With r²SCAN+rVV10, we obtain for Th2Pd2Se (I4/mmm) a volume of 23.0 A^3/atom.
With r²SCAN, we obtain for orthorhombic F2Sn a volume of 18.3 A^3/atom. As measured, F2Sn (P212121) has a volume of 18.11 Å³/atom (diffraction).
Calculations on BaO3Te (R3c, No. 161) with optB86b-vdW yield a volume of 17.3 A^3/atom. When BaO3Te (P21/m) is measured, the volume is 18.76 Å³/atom (diffraction).
Calculations on NaAgTe6 (Cmmm) with r²SCAN+rVV10 yield a volume of 29.4 A^3/atom.